DFT results

Calculations on Co2SSe (I-42d) with DFT-r2SCAN yield an atomic volume of 16.2 Å³ per atom.
Calculations on MoCo2Al (Fm-3m, cubic) with TM yield an atomic volume of 12.5 Å³ per atom.
Calculations on Ti4CoCu (P4/mmm, tetragonal) ((110) biaxial strain, ε = -1%) with DFT-r2SCAN yield an atomic volume of 14.7 Å³ per atom.
With DFT-r2SCAN, we obtain for W2CoPtSi2 (R-3m, rhombohedral) an atomic volume of 16.1 Å³ per atom.
With MACE-MPA-0 (machine-learned potential), we obtain for TiW (P4/mmm) an atomic volume of 15.9 Å³ per atom.
With OFR2, we obtain for Zr2TiSi2 (P4/mbm, tetragonal) an atomic volume of 17.4 Å³ per atom.
Calculations on WPt5 (P4/mmm) (at 8 GPa) with EAM (force field) yield an atomic volume of 15.0 Å³ per atom.
Calculations on double perovskite BaNdMn2O6 with DFT-PBEsol yield an atomic volume of 11.4 Å³ per atom.
With DFT-PBEsol, we obtain for orthorhombic TiNiSi an atomic volume of 12.8 Å³ per atom. Experimentally, it has a volume of 13.19 Å³/atom (diffraction).
Calculations on W2Mn3Co (R-3m, rhombohedral) with DFT-r2SCAN yield an atomic volume of 12.0 Å³ per atom.
With DFT-PBEsol, we obtain for Nb3Si2 (P4/mbm, tetragonal) an atomic volume of 15.6 Å³ per atom.
Calculations on La6C2InSb (Fm-3m, cubic) with DFT-HSE06 yield an atomic volume of 28.4 Å³ per atom.
With DFT-PBEsol, we obtain for SiGe9 (I-4m2) an atomic volume of 22.5 Å³ per atom.
With DFT (LDA), we obtain for W2RuCo2Si4 (P3m1, trigonal) an atomic volume of 14.0 Å³ per atom.
With SevenNet-l3i5+D3(BJ) (machine-learned potential), we obtain for HfZrPdS6 (P1, triclinic) ((010) biaxial strain, ε = +1%) an atomic volume of 20.3 Å³ per atom.
With MACE-MPA-0+D3(BJ) (machine-learned potential), we obtain for WMo3Se8 (P-6m2) (-3% biaxial strain in the (0001) plane) an atomic volume of 19.5 Å³ per atom.
With DFT-PBEsol, we obtain for Co3Pt5 (P4/mmm) an atomic volume of 13.5 Å³ per atom.
With PET-MAD-S 1.6 (machine-learned potential), we obtain for MgPb2Sn3Te5Se (Cm, monoclinic) an atomic volume of 31.9 Å³ per atom.
Calculations on GeSi3O8 (Cmmm, orthorhombic) with rigid-ion Morse (force field) yield an atomic volume of 8.6 Å³ per atom.
With PET-OMat-S (machine-learned potential), we obtain for CdMoF6 (R-3, rhombohedral) ((0001) biaxial strain, ε = +1.6%) (remark: doubtful: it relaxed to a cell whose proportions differ from the given one's by over 8%) an atomic volume of 17.2 Å³ per atom.
With DFT-r2SCAN, we obtain for K2Sb2SSe3 (P1, triclinic) (under 4 GPa) an atomic volume of 26.8 Å³ per atom.
Calculations on Hf3Ga2 (P4/mbm) (+3% biaxial strain in the (001) plane) with DFT-HSE06 yield an atomic volume of 19.5 Å³ per atom.
Calculations on BaScLiSSe2 (Cmcm, orthorhombic) with SevenNet-l3i5+D3(BJ) (machine-learned potential) yield an atomic volume of 22.9 Å³ per atom.
With DFT-PBEsol, we obtain for TiVO4 (I41md, tetragonal) (+2% [100] uniaxial strain) an atomic volume of 10.2 Å³ per atom.